Ba2Si (Pnma), (001) surface | r2SCAN+rVV10 | surface energy 0.56 J/m2
MgSb<sub>2</sub>O<sub>6</sub> (P4<sub>2</sub>/mnm), gap: HSE06, wavelength: 589, thickness: 500 | r2SCAN with independent particles and HSE06's gap, where absorption reaches 1 per μm (remark: 0.78 eV above the gap) | photon energy at which absorption reaches 1 per μm 4.08 eV
CaFeF5 (P21/c) | r2SCAN+U | volume 14.2 Å³/atom; vs observed: volume = 14.11 Å³/atom (diffraction)
Mn<sub>2</sub>Ni<sub>5</sub>Ge (Pbam), (201)-oriented surface | BEEF-vdW, on RPBE's structures | adsorption energy of O by BEEF-vdW 1.61 eV
Cu2 Nd1 Sn2 (C2/m, #12), (310) surface | r2SCAN+rVV10 | surface energy 1.06 J/m2
Li<sub>3</sub>Ce<sub>4</sub>O<sub>4</sub>S<sub>4</sub> (I-42m), (103)-oriented surface | r²SCAN | surface energy 0.90 J/m2
YCu4Ga (Cmmm) | r²SCAN | volume 15.0 Å³/atom
Sb1 Si1 Te3 (R-3, #148) | G0W0 with spin-orbit coupling | calculated band gap 0.79 eV; vs observed: band gap = 0.6 eV (powder, optical absorption edge)
Sr<sub>2</sub>Pt<sub>7</sub>Al<sub>12</sub> (P-6) | RPBE | adsorption energy of C by RPBE 3.273 eV | adsorption energy of C less that of CH3 by RPBE 2.90 eV
Y<sub>4</sub>Bi<sub>8</sub>Ta<sub>3</sub>PO<sub>28</sub> (P2/m) | r2SCANh | formation energy -2.35 eV/atom
ilmenite-type CaSnO<sub>3</sub> | HSE06 | volume 13.3 Å³/atom; vs observed: volume = 13.29 Å³/atom (diffraction)
Zn<sub>3</sub>BeS<sub>4</sub> (I-42m) | r2SCAN+rVV10 | volume 18.0 Å³/atom